HSE06@PBE gives MgZnO2 (P3m1) a calculated smallest direct gap of 3.088 eV. In experiments on MgZnO2 (alloy, P63mc), the band gap is 4.5 eV (film).

DFT-PBE predicts that zinc-blende SiGe (F-43m) (at 2 GPa) (remark: without LO-TO splitting) has a highest zone-center phonon frequency of 407 cm⁻¹. When Si0.5Ge0.5 (diamond-type random alloy, Fd-3m) is measured, the highest zone-centre phonon is 490 cm⁻¹ (film, 300 K, Raman scattering).

DFT-PBE gives Ti2SiGe (P2/m) a density of states within about 0.2 eV of the Fermi level of 0.554 states/eV per atom.

DFT-PBEsol gives WMoB4 (P-6m2) a density of 9.879 g/cm³ and a mean distance to the nearest neighbour of 1.932 Å.

DFT-PBEsol predicts that a free-standing 2D crystal of In6Se5S (-1% uniaxial strain along the shortest lattice vector) has an energy relative to the unstrained cell of 0.554 meV/atom and a uniaxial stress, positive in tension of -0.524 N/m.

PBEsol+D3 predicts that Mg2ZnO3 (P-3m1) (-1% (11-20) biaxial strain) has a calculated smallest direct gap of 3.235 eV.

DFT-PBE predicts that Pb3Ta2O8 (C2) (remark: doubtful: it includes the strain energy of another functional's geometry) has a formation energy of -1.97 eV per atom.

PET-MAD-S 1.6 (machine-learned potential) gives BaMg4La (F-43m) a lowest optical phonon at the zone centre (negative if imaginary) of 69.47 cm⁻¹.

DFT-r2SCAN predicts that Sc2TaNbO8 (P2) has a volume of 11.7 Å³ per atom.

MACE-MPA-0 (machine-learned potential) predicts that scheelite-type SrMoO4 (I41/a) has a volume of 15.4 Å³ per atom. When it is measured, the volume is 14.55 Å³/atom (diffraction).

DFT-PBEsol gives YInGaN3 (C2/m) a lattice constant a of 14.18 Å, a lattice constant b of 3.313 Å, a lattice constant c of 6.487 Å, a density of 7.093 g/cm³, a mean distance to the nearest neighbour of 2.184 Å and a β of the conventional cell of 104.1 °.

MACE-MPA-0 (machine-learned potential) predicts that Hf4CoCu (C2/m) (remark: without LO-TO splitting) has a highest zone-center phonon frequency of 152 cm⁻¹.

DFT-PBEsol gives ScNbC2 (R-3m) a density of states within about 0.2 eV of the Fermi level of 0.161 states/eV per atom and a mean Fermi velocity of 5.358 10⁵ m/s.

DFT-PBEsol gives Hf2TiVO8 (C2/m) (-0.8% (001) biaxial strain) (remark: doubtful) a density of states within about 0.4 eV of the Fermi level of 0.269 states/eV per atom and a spin polarisation near the Fermi level of 96.69 %.

DFT-PBEsol predicts that CoFe7B4 (Cmm2) has a calculated band gap of 0.00 eV.

DFT-r2SCAN gives LaY3O6 (R3) (-1.5% (0001) biaxial strain) a calculated band gap of 4.98 eV.

SevenNet-0 (machine-learned potential) predicts that Ba3Ti2SnO9 (Cmmm) has a formation energy of -2.83 eV per atom.

DFT-r2SCAN predicts that calcite CaCO3 (R-3c) (-0.8% (0001) biaxial strain) has a strain normal to the (0001) plane of 1.117 %.

DFT-PBE gives LiH2OCl (Cmcm) (-0.75% biaxial strain in the (100) plane) a longest distance from Li to its first shell of neighbours of 2.053 Å and a strain normal to the (100) plane of 0.492 %.

r2SCAN+D4 gives cinnabar-type HgTe a volume of 31.5 Å³ per atom. When HgTe (F-43m) is measured, the volume is 33.70 Å³/atom (diffraction).

DFT-HSE06 predicts that Sc2YN3 (Immm) has a calculated band gap of 0.97 eV.

DFT-PBE gives ScLuO3 (C2/m) a mean electron effective mass of 1.25 electron masses.

DFT-r2SCAN gives Ti3V2N5 (R-3m) (at 15 GPa) a lattice constant a of 2.921 Å, a lattice constant c of 35.60 Å, a density of 5.974 g/cm³, a mean distance to the nearest neighbour of 2.056 Å, a shortest distance from N to its first shell of neighbours of 2.045 Å and a longest distance from N to its first shell of neighbours of 2.087 Å.

DFT-PBEsol predicts that matlockite-type BaFCl (remark: without LO-TO splitting) has a highest zone-center phonon frequency of 284 cm⁻¹.